Calculated properties

ordered MgS$_{0.5}$Se$_{0.5}$ (space group Cm), neutral selenium vacancy defect (site 2 of 3), 36-atom cell, from the pure elements / MS2 (remark: doubtful: it includes the strain energy of another functional's geometry) / formation energy: 4.03 eV
SnGe$_{3}$Si$_{3}$ (space group Imm2), neutral germanium vacancy defect (site 3 of 6), 28-atom cell, from the pure elements / WC (remark: doubtful: it includes the strain energy of another functional's geometry) / formation energy: 2.93 eV
HgSO$_{4}$, aluminum-on-mercury substitution in a sheet, 1 in 4 / DFT (PBE) (remark: doubtful) / maximum local spin moment: 0.464 μB
Cs$_{2}$Au$_{2}$I$_{5}$Br (space group Fmm2) / PBE+D3(BJ) / computed bandgap: 0.67 eV
WSTe (space group P63mc), sheet, 1 layer / DFT-LDA (remark: doubtful) / IP: 4.64 eV
ordered Sn$_{0.0625}$Ge$_{0.0625}$Si$_{0.875}$ (space group P-42m), neutral interstitial copper, 32-atom cell, from the pure elements / DFT (PBEsol) / formation energy: 1.21 eV
Mn2Au5 (space group C2/m) / DFT (PBEsol) / average DOS within approximately ±0.2 eV of the Fermi level: 0.345 states/eV per atom / electron spin polarization in an energy window around E$_{F}$: -13.44 % / maximum local spin moment: 3.809 μB
CoNi$_{2}$Si$_{6}$ (space group Immm) / DFT (PBEsol) / length of lattice vector a: 3.779 Å / unit-cell edge length b: 5.350 Å / lattice constant c: 11.32 Å
ZrTiN2I2 (space group Pmm2), sheet, 2 layers / DFT-LDA / computed bandgap: 0.24 eV
Li$_{2}$ZrRh$_{4}$Bi (space group R-3m), neutral lithium-on-zirconium antisite, 32-atom cell, from the pure elements / r2SCAN+rVV10 (remark: doubtful: it includes the strain energy of another functional's geometry) / formation energy: 3.15 eV
wurtzite HgTe (space group P63mc), (10-10) surface, 8.0 Å film / CHGNet 0.3.0 (machine-learned potential) / surface energy per unit area: 0.01 J/m^2
ordered Mg$_{0.5}$Zn$_{0.5}$O (space group Pmc2$_{1}$) / r2SCAN meta-GGA / length of lattice vector a: 3.265 Å / unit-cell edge length b: 5.614 Å / lattice constant c: 5.153 Å / density: 4.279 g/cm^3 / average nearest-neighbor distance: 1.965 Å / minimum distance between any two atoms: 1.959 Å
PdAuSn8 (space group C222), (010) surface, 5.9 Å film / DFT (PBE) / surface energy per unit area: 0.26 J/m^2
Hf$_{2}$TiC$_{3}$ (space group P-3m1), (10-10) slab, 11.1 Å film / PET-MAD-S 1.6 (machine-learned potential) / surface energy per unit area: 4.06 J/m^2
CsTlClI (space group P4mm), (110) slab, 13.7 Å film / DFT-LDA / computed bandgap: 2.76 eV
Sc$_{2}$AlN$_{3}$ (space group P-3m1), neutral nitrogen vacancy defect (next to 6 Sc), 24-atom cell, from the pure elements / PET-OMat-S (machine-learned potential) / formation energy: 4.09 eV
Ta2O5 (space group Cm) / r2SCAN meta-GGA / length of lattice vector a: 12.65 Å / unit-cell edge length b: 6.989 Å / lattice constant c: 7.148 Å / density: 8.202 g/cm^3 / average nearest-neighbor distance: 1.934 Å / conventional unit cell angle β: 121.8 ° [measured: Ta2O5 (orthorhombic): density 8.27 g/cm³]
TiMoN$_{2}$ (space group P-6m2), (11-20) slab, 8.5 Å film / DFT (PBE) / average DOS within approximately ±0.2 eV of the Fermi level: 0.518 states/eV per atom
Ru$_{2}$Pt (space group Immm), nickel-on-ruthenium substitution, 1 in 18 / r2SCAN meta-GGA / average DOS within approximately ±0.4 eV of the Fermi level: 0.908 states/eV per atom
CaCdC$_{2}$O$_{6}$ (space group P2$_{1}$/c) / r2SCAN meta-GGA / electron band mass: 0.77 m_0
Al2AsP (space group P-4m2) / DFT (PBE) (remark: doubtful) / low-frequency dielectric constant: 11.0
HfSnSiGeO$_{8}$ (space group Cmm2) / DFT (PBE) / reciprocal of the direction-averaged inverse hole effective mass: 1.636 m_0 / G$_{VRH}$: 113.6 GPa / modulus of elasticity (Hill average): 289.2 GPa / maximum zone-centre vibrational frequency of the computational cell: 797.7 cm-1 / E$_{mix}$ (ref. Sn$_{2}$SiGeO$_{8}$ and Hf$_{2}$SiGeO$_{8}$, both Cmmm): 9.618 meV atom⁻¹ / Poisson's ratio (Voigt–Reuss–Hill average): 0.273
ordered Sb$_{2}$Se$_{1.5}$Te$_{1.5}$ (space group C2/m), ultrathin sheet, 2 layers / PBE+D3 / computed lowest direct bandgap: 0.450 eV
α-GeSe (space group Pnma), ultrathin sheet, 1 layer / r2SCAN meta-GGA / computed lowest direct bandgap: 1.270 eV [measured: GeSe (Pnma): smallest direct gap 1.52 eV (nanostructure, 4 layers, diffuse reflectance)]